{"compound": "cubic AgV3", "space_group": "Pm-3m", "method": "PET-OMat-S (machine-learned potential)", "volume per atom [Å³ per atom]": 14}
{"compound": "tetragonal InCuBa2O3S", "space_group": "P4/nmm", "method": "SCAN+rVV10", "remark": "doubtful: the cell isn't fully relaxed", "volume per atom [Å³ per atom]": 18}
{"compound": "monoclinic SnHgAg2S3Se", "space_group": "Pm", "method": "SevenNet-0 (machine-learned potential)", "volume per atom [Å³ per atom]": 27}
{"compound": "monoclinic dibismuth tritelluride", "space_group": "P21/m", "method": "r2SCAN", "volume per atom [Å³ per atom]": 38, "measured": "Bi2Te3 (R-3m): volume 33.95 Å³/atom (diffraction)"}